HSE run on BaSrAsBr (R3m, rhombohedral) finished: computed band gap = 2.01 eV
GGA-PBEsol run on Ca2Rh3Mg (R-3m, rhombohedral) finished: lowest optical phonon at the zone centre (negative if imaginary) = 61.36 cm⁻¹
r²SCAN run on BaBiSbO6 (P312, trigonal) finished: volume = 16.7 Å³/atom
MACE-MPA-0 (machine-learned potential) run on SrMoF6 (I4/m, tetragonal) (remark: doubtful; without LO-TO splitting) finished: highest zone-center phonon frequency = 587 cm-1
HSE run on MgYAuGa (F-43m, cubic), +2% axial strain along [110] at fixed cross-section finished: lowest optical phonon at the zone centre (negative if imaginary) = 75.23 cm⁻¹
rVV10 run on NiAu2F8 (C2/m, monoclinic) finished: volume = 13.9 Å³/atom; vs experiment: NiAu2F8 (P21/c): volume 13.70 Å³/atom (diffraction)
GGA-PBEsol run on La2NiSn (R3m, rhombohedral) finished: density of states within about 0.2 eV of the Fermi level = 0.488 states/eV per atom, mean Fermi velocity = 3.428 10⁵ m/s
GGA-PBEsol run on Cd5SSe4 (I-4) finished: formation energy = -0.58 eV/atom
optPBE-vdW run on TiPdCu (I4mm, tetragonal), lattice parameters set to HfPdCu values finished: computed band gap = 0.00 eV
GGA-PBEsol run on B1 calcium monoselenide finished: volume = 25.4 Å³/atom
AM05 run on FeRuRh10 (C2/m, monoclinic) (remark: not the ground state) finished: net magnetic moment = 0.27 μB/atom
r²SCAN run on CsAuTeSe2 (C2/c, monoclinic) finished: mean electronic relative permittivity = 6.216, long-wavelength refractive index (mean over directions) = 2.493
LDA run on BAlAs2 (Pmm2, orthorhombic), -3% (001) biaxial strain finished: volume = 16.9 Å³/atom
LDA run on diindium trisulfide (Cm, monoclinic) finished: computed band gap = 0.94 eV; vs experiment: In2S3 (β, I41/amd): band gap 2.1 eV (indirect)
HSE run on MgRh2NiC (P4/mmm, tetragonal), ε_biax = -2.4% in the (110) plane, all other strains zero finished: lowest optical phonon at the zone centre (negative if imaginary) = 119.8 cm⁻¹
r²SCAN run on CsNaSn2O3 (C2, monoclinic) finished: static dielectric constant = 7.2
optB88-vdW run on Si2Te (Cmcm, orthorhombic), under 4 GPa finished: volume = 24.1 Å³/atom
MACE-MPA-0 (machine-learned potential) run on K2CaTa2O7 (I4/mmm, tetragonal) finished: shear modulus (Hill average) = 55.37 GPa, Young's modulus (Hill average) = 140.2 GPa, elastic constant C11 = 261.9 GPa, elastic constant C12 = 48.51 GPa, elastic constant C13 = 46.30 GPa, elastic constant C33 = 135.0 GPa
GGA-PBEsol run on AlInGa4P2As4 (C222, orthorhombic) finished: Vickers hardness (empirical estimate) = 6.210 GPa, longitudinal speed of sound in a polycrystal = 5.140 km/s, transverse speed of sound in a polycrystal = 2.932 km/s, elastic Debye temperature = 343.0 K
MACE-MPA-0 (machine-learned potential) run on Mg2TiGa (P4/mmm, tetragonal) finished: volume = 18.0 Å³/atom
r²SCAN run on Ti2Te (I4/mmm, tetragonal) finished: formation energy = -0.46 eV/atom
WC run on Zn2Ga (P-3m1) (remark: doubtful: the k-mesh, or the interpolation on it, may be too coarse) finished: density of states within about 0.2 eV of the Fermi level = 0.263 states/eV per atom
HSEsol run on AgIr2Cu (P4/mmm, tetragonal), lattice parameters set to RuIr2Cu values finished: computed band gap = 0.00 eV
GGA-PBEsol run on HfV3N2 (Amm2, orthorhombic) finished: lowest optical phonon at the zone centre (negative if imaginary) = -73.37 cm⁻¹
GGA-PBEsol run on PbHg3ZnS5 (R3m, rhombohedral), lattice parameters set to CdHg3ZnS5 values finished: computed smallest direct gap = 0.282 eV
PBEsol+DMFT run on CoNiAg4 (P4/mmm, tetragonal) finished: computed band gap = 0.00 eV
r²SCAN run on BaCa2SeO6 (R-3, rhombohedral) finished: static dielectric constant = 13.3
HSE run on Hf2TiN2 (R-3m, rhombohedral), +3.38% shear deformation between [0001] and [1-100] finished: computed band gap = 0.00 eV
GGA-PBEsol run on CaMg2NAs (P4/mmm, tetragonal) finished: volume = 16.9 Å³/atom
SCAN0 run on LiNbO3-type lithium metatantalate, +0.8% (10-10) biaxial strain finished: computed band gap = 6.35 eV; vs experiment: unstrained LiTaO3 (near-stoichiometric ferroelectric LiTaO3, R3c): optical gap 4.7 eV (UV-visible-NIR absorption)
r²SCAN run on Al3Sc2Au2Zn (P-4m2, tetragonal) finished: density of states within about 0.2 eV of the Fermi level = 0.352 states/eV per atom
r2SCAN+rVV10 run on karrooite (magnesium dititanate) (Cmcm, orthorhombic) finished: computed band gap = 3.27 eV; vs experiment: band gap 3.6 eV (298 K)